Calculated properties

Compound  Symmetry  Case  Method  Remark  Result  experimental value
MnFe5Ge2  I4/mmm  -  DFT-r2SCAN  -  shear elastic modulus 70.3 GPa; Young's modulus E 182 GPa  -
Mg5Nb3O12  R3c  -  DFT-PBEsol  -  mass density 4.53 g/cm^3; decomposition energy (negative if stable) 55 meV per atom; electronic DOS g(EF) 0.14 per eV per atom  -
Cs₄BiCu₆SbF₂₂  Cm  transition: either  HSE06 fit to orders  -  Curie-Weiss temperature from HSE06 energy mapping -102 K  -
LaNdCo₂  R3m  -  DFT-r2SCAN  -  formation energy per atom -0.03 eV atom⁻¹  -
MnFeIn₂O₆  Pmmn  -  r2SCAN+U  -  volume per atom 11.7 Å^3/atom  -
Cu₂PtRuO₅  P2/m  -  DFT-r2SCAN  -  mass density 8.33 g/cm^3; decomposition energy (negative if stable) 62 meV per atom; electronic DOS g(EF) 0.26 per eV per atom  -
Cu₃AlP₂  Pmm2  -  r2SCAN+rVV10  -  net magnetization 0.00 Bohr magnetons per atom  -
TaCo₂As₃  Pmn2₁  -  r2SCAN+rVV10  -  volume per atom 14.5 Å^3/atom  -
Cs₂CuSbCl₆  Fm3̄m  -  HSEsol  -  net magnetization 0.00 Bohr magnetons per atom  -
La₂S₃  P4̄m2  -  r2SCAN+rVV10  -  volume per atom 26.0 Å^3/atom  La2S3 (Pnma): volume 25.78 Å³/atom (diffraction)
AuV3O6  Pmn21  -  r2SCAN+U  the magnetic order is undecided  net magnetization 0.31 Bohr magnetons per atom  -
Ti2Ni3As4  Pm  -  r2SCAN+rVV10  -  formation energy per atom -0.64 eV atom⁻¹  -
BaAg₂MnO₆  P2₁  -  DFT-r2SCAN  -  formation energy per atom -1.35 eV atom⁻¹  -
La₂YRhO₆  P2₁/c  -  r2SCAN+rVV10  -  mass density 7.11 g/cm^3; decomposition energy (negative if stable) 17 meV per atom; atomization energy per atom 6.69 eV atom⁻¹  -
In₃Al₂N₅  P3  -  DFT-r2SCAN  -  net magnetization 0.00 Bohr magnetons per atom  -
Li₁₅Mn₄O(PO₄)₃P₄  P4̄2m  -  DFT-HSE06  -  calculated bandgap 1.93 eV  -